Task: estimate the r2SCAN, from the Fermi surface result for LiSrTl₄ (Cmcm, no. 63).
Answer: average plasma frequency 4.52 eV

Task: estimate the r2SCAN result for HgTi₃N₂ (P6₃/mmc, no. 194).
Answer: volume per atom 12.6 A^3/atom

Task: estimate the r2SCAN+rVV10 result for CuGa₂AsTe₂ (I-4m2, no. 119).
Answer: a-axis lattice thermal conductivity at 300 K (r2SCAN, phonon BTE) 15.96 W m⁻¹ K⁻¹, κ_lat,b (300 K, BTE, r2SCAN) 15.96 W m⁻¹ K⁻¹, lattice contribution to the c-axis thermal conductivity at 300 K from Boltzmann transport theory at the r2SCAN level 9.85 W m⁻¹ K⁻¹, phonon mean free path at 50% cumulative lattice thermal conductivity at 300 K (BTE, r2SCAN) 112.6 nm, directionally averaged lattice thermal conductivity κ_l at 300 K for a monoisotopic composition (Peierls–Boltzmann equation, r2SCAN) 14.32 W m⁻¹ K⁻¹ and relative weight of four-phonon processes in the scattering of heat-conducting phonons at 300 K (r2SCAN Boltzmann transport) 14.1 %

Q: What does linear response in r2SCAN give for Rb₆KO (C2/c, no. 15)?
A: The total EPC strength is 0.11.

Task: estimate the PBEsol result for hafnon (hafnium(IV) silicate) (remark: without LO-TO splitting).
Answer: top zone-centre optical mode 1006 cm⁻¹
Experimentally, HfSiO4 (I41/amd) has a highest zone-centre phonon of 1018 cm⁻¹ (Raman spectroscopy).

Q: What does Boltzmann equation in the hybrid HSE06 give for Ba₃Lu₄O₉ (R3, no. 146) (temperature: 300)?
A: The average κ_L at 300 K (HSE06, BTE) is 1.45 W m⁻¹ K⁻¹, the lattice thermal conductivity along the least conductive direction at 300 K (BTE, HSE06) is 1.42 W m⁻¹ K⁻¹, the ratio of maximum to minimum directional lattice thermal conductivity at 300 K from the Boltzmann transport equation with HSE06 is 1.07, the mean relative phonon linewidth at 300 K (BTE, HSE06) is 6.78 % and the κ_C/(κ_P + κ_C) at 300 K (phonon BTE, HSE06) is 35.58 %.

Q: What does r2SCAN give for Cr₆O₁₁(110) (P-1, no. 2)?
A: The work function φ is 5.71 eV.

Q: What does r2SCAN, harmonic give for Heusler Pd₂MnAl (Fm-3m, no. 225)?
A: The r2SCAN wavenumber of the lowest Γ-point optical phonon (negative when imaginary) is 127 cm⁻¹, the frequency of the top phonon branch at Γ at the r2SCAN level, ignoring LO-TO splitting is 253 cm⁻¹, the r2SCAN frequency of the softest cell-doubling mode (imaginary shown as negative) is 76 cm⁻¹, the largest imaginary phonon frequency (r2SCAN, given as negative, 0 if none) is -9 cm⁻¹ and the max. phonon freq. (r2SCAN) is 284 cm⁻¹.

Q: What does r2SCAN give for Mn₃N (P6₃22, no. 182)?
A: The bulk modulus is 92 GPa.

Q: What does r2SCAN give for AgCuCdSiSe₄ (I-4, no. 82)?
A: The volume per atom is 24.0 A^3/atom.

Task: estimate the r2SCAN+rVV10, harmonic result for Ag₂InGaSe₄ (I-4, no. 82).
Answer: r2SCAN frequency of the softest cell-doubling mode (imaginary shown as negative) 20 cm⁻¹, frequency of the top phonon branch at Γ at the r2SCAN level, ignoring LO-TO splitting 241 cm⁻¹, r2SCAN wavenumber of the lowest Γ-point optical phonon (negative when imaginary) 18 cm⁻¹, centre of gravity of the r²SCAN vibrational density of states 131 cm⁻¹, r2SCAN ZPE 24.4 meV atom⁻¹ and upper bound over lower bound of the lowest forbidden phonon frequency range (DFT-r2SCAN, 1 if there is none) 1.04

Q: What does full matrix elements in PBEsol, on HSE06's bands give for Bi₂OSe₂ (P4/nmm, no. 129)?
A: The μ_e from full e–ph matrix elements is 350 cm2/V·s.

Task: estimate the r2SCAN result for Nb7B4C4 (Immm).
Answer: D_calc 7.51 g/cc, energy relative to competing phases -5 meV atom⁻¹, cohesive energy (E_coh) 7.42 eV/atom and electronic density of states at the Fermi level N(E_F) 0.19 per eV per atom

Q: What does r2SCAN+rVV10 give for TlGe₃SbTe₅(10-17) (R3m, no. 160)?
A: The surface energy γ is 0.38 J/m².

Task: estimate the HSE06+D3 result for Ga₂GeTe (I-42d, no. 122).
Answer: optical dielectric constant 12.28, lowest optical phonon frequency at Γ 58 cm⁻¹ and highest optical phonon frequency for q → 0 including the nonanalytic term 312 cm⁻¹

Task: estimate the Boltzmann equation in r2SCAN, with La's mass set to 300 result for La₂SnSe (I4₁/amd, no. 141) (temperature: 300, mass of: La, mass: 300.0) (remark: without scattering by electrons; metallic, and in good metals electrons carry most of the heat; the lattice part leaves out scattering by electrons, so may be too high).
Answer: orientation-averaged phonon thermal conductivity at 300 K from the Boltzmann transport equation using r²SCAN and a modified mass for one element 5.45 W m⁻¹ K⁻¹, lattice thermal conductivity along the most conductive direction at 300 K (BTE, r2SCAN, atomic mass of one element changed) 5.70 W m⁻¹ K⁻¹, κ_lat along the lowest-conductivity axis (T = 300 K, BTE, r²SCAN, mass of one atomic species changed) 4.95 W m⁻¹ K⁻¹, ratio of maximum to minimum directional lattice thermal conductivity at 300 K from the Boltzmann transport equation with r2SCAN and an altered atomic mass for one element 1.15, orientationally averaged lattice thermal conductivity κ_l at 300 K with monoisotopic elements and mass substitution on one species (Peierls–Boltzmann equation, r2SCAN) 5.48 W m⁻¹ K⁻¹ and r2SCAN phonon thermal conductivity in the a direction at 300 K from Boltzmann transport theory with one element's mass artificially altered 5.70 W m⁻¹ K⁻¹